DFT results

Formula; Case; Functional; Ionization energy [eV]; lab value
NaCl-type SnSe(110) surface; 8.4 Å film; HSE06; 4.8; SnSe (orthorhombic (GeS-type, Pnma)): ionisation energy 4.92 eV ((100) face, XPS secondary cut-off)